Simulation summary

When MgAl2Zr7N11 (space group Cm) is calculated with DFT (PBEsol), the volume is 12 Å³ per atom.
When Ba3CaRu2O9 (space group No. 194) is calculated with r2SCAN meta-GGA, the volume is 15 Å³ per atom. When it is measured, the volume is 14.64 Å³/atom (diffraction).
We ran r2SCAN+rVV10 on LiSeH (space group No. 164) and found that its volume is 20 Å³ per atom.
When cubic perovskite BaSnO3 is calculated with r2SCAN meta-GGA, the volume is 14 Å³ per atom. Experiment gives it a volume of 13.87 Å³/atom (diffraction).
We ran r2SCAN+rVV10 on CdPo (space group No. 216) and found that its volume is 38 Å³ per atom. In experiments on it, the volume is 37.01 Å³/atom (diffraction).
When HfIrSn (space group P-62c) is calculated with r2SCAN meta-GGA, the volume is 19 Å³ per atom.
When Ta5Se8 (space group No. 12) is calculated with r2SCAN+rVV10, the volume is 21 Å³ per atom.
We ran r2SCAN meta-GGA on SrIr2CdBi2 (space group P-4m2) and found that its volume is 25 Å³ per atom.
When GaAlTiO5 (space group No. 38) is calculated with r2SCAN meta-GGA, the volume is 11 Å³ per atom.
We ran r2SCAN meta-GGA on Zr4C3Cl2 (space group No. 164) and found that its volume is 16 Å³ per atom.
We ran r2SCAN meta-GGA on ordered CuGa0.5Al1.5 (space group No. 115) and found that its volume is 16 Å³ per atom.
When CuO (space group No. 55) is calculated with r2SCAN+U, the volume is 11 Å³ per atom. Measurements on CuO (C2/c) find a volume of 10.13 Å³/atom (diffraction).
When RuIr2ZnGa2SnGe (space group Pnn2) is calculated with r2SCAN meta-GGA, the volume is 16 Å³ per atom.
We ran r2SCAN+U+rVV10 on NiAs2O6 (space group No. 162) and found that its volume is 10 Å³ per atom.
When Mg2TiVWN5 (space group No. 186) is calculated with r2SCAN meta-GGA, the volume is 10 Å³ per atom.
When SbS (space group P-3m1) is calculated with rev-vdW-DF2, the volume is 26 Å³ per atom.
We ran r2SCAN meta-GGA on Ni3Sn4 (space group No. 12) and found that its volume is 18 Å³ per atom. Experiment gives it a volume of 17.86 Å³/atom (diffraction).
When In3Ir4Sb3Te6 (space group No. 146) is calculated with r2SCAN meta-GGA, the volume is 26 Å³ per atom.
When Y3As2Se (space group No. 71) is calculated with r2SCAN+rVV10, the volume is 24 Å³ per atom.
We ran r2SCAN meta-GGA on KBaTiNbO6 (space group Pm) and found that its volume is 13 Å³ per atom.
When VPt3 (space group P63/mmc) is calculated with r2SCAN meta-GGA, the volume is 15 Å³ per atom. In experiments on VPt3 (Pm-3m), the volume is 14.59 Å³/atom (diffraction).
We ran r2SCAN+rVV10 on K5InSe4 (space group Pbca) and found that its volume is 37 Å³ per atom.
We ran r2SCAN meta-GGA on BaAc2O4 (space group No. 122) and found that its volume is 18 Å³ per atom.
We ran HSE06 hybrid DFT on Al4GeSiAs4 (space group P3m1) and found that its volume is 23 Å³ per atom.
We ran r2SCAN meta-GGA on FeCoNi2 (space group P42/mmc) and found that its volume is 11 Å³ per atom.
We ran r2SCAN meta-GGA on RbPr2LuRe2O12 (space group No. 15) and found that its volume is 18 Å³ per atom.
When Al2TaN3 (space group No. 156) is calculated with r2SCAN meta-GGA, the volume is 11 Å³ per atom.
When Li5Cu2Si2 (space group No. 164) is calculated with r2SCAN meta-GGA, the volume is 13 Å³ per atom.
We ran r2SCAN meta-GGA on BaThInP3 (space group Cmcm) and found that its volume is 28 Å³ per atom.
We ran HSE06+D3 on BiSe (space group No. 12) and found that its volume is 31 Å³ per atom. As measured, BiSe (Fm-3m) has a volume of 26.87 Å³/atom (diffraction).
We ran r2SCAN meta-GGA on ordered ScSe0.5S0.5 (space group No. 160) and found that its volume is 19 Å³ per atom.
When NaGeS (space group No. 164) is calculated with r2SCAN+rVV10, the volume is 24 Å³ per atom.